Calculated properties

Calculations on a neutral N vacancy in AlBNAs (P1) (36-atom cell) with GGA-PBEsol yield a density of electronic states g(E) within roughly 0.4 eV on either side of the Fermi level of 0.159 states/eV per atom. Calculations on a sheet of monoclinic InSe (C2/m) (3 layers) with LDA yield a hole effective mass mh* harmonically averaged over directions of 0.829 m_0. With HSE, we obtain for γ-silicon nitride a calculated largest spacing between adjacent energy levels near the Fermi level of 4.750 eV and a calculated occupied-unoccupied gap of 4.750 eV. When it is measured, the band gap is 4.8 eV (cubic spinel, powder, soft X-ray absorption and emission spectroscopy). Calculations on HfTi4N5 (Immm) with PET-MAD-S 1.6 (machine-learned potential) (remark: without LO-TO splitting) yield an ω_max(Γ) of 584 1/cm.